| compound | symmetry | theory | atomic volume [Å³ per atom] | experimental value |
|---|---|---|---|---|
| rhombohedral AlB₄Sb₅ | R3m | PET-MAD-S 1.6 (machine-learned potential) | 20.0 | - |
| hcp Zn | - | DFT (PBE) | 15.3 | volume 15.21 Å³/atom (diffraction) |